hybrid DFT (HSE06) run on Hf2TiSiO8 [I-4m2] finished: calculated bandgap = 5.53 eV
hybrid DFT (HSE06) run on Ir3Ru [Pm-3m] finished: calculated bandgap = 0.00 eV
PBEsol+D3(BJ) run on Cu3Ti-type SnCu3, (010) in-plane biaxial strain of -3.6%, no out-of-plane cell relaxation finished: calculated bandgap = 0.00 eV; vs measured: unstrained SnCu3 (Cmcm): band gap 0 eV (metallic, no gap)
vdW-DF3-opt1 run on Ta4Cr [R-3m] finished: calculated bandgap = 0.00 eV
hybrid DFT (HSE06) run on Al3NPSb [P3m1], on the lattice of Ga3NPSb finished: calculated bandgap = 0.00 eV
HISS run on BaRu2BP [I4mm] finished: calculated bandgap = 0.00 eV
hybrid DFT (HSE06) run on FeKF6 [R-3m] finished: calculated bandgap = 3.95 eV
hybrid DFT (HSE06) run on AgCuTi [I4mm] finished: calculated bandgap = 0.00 eV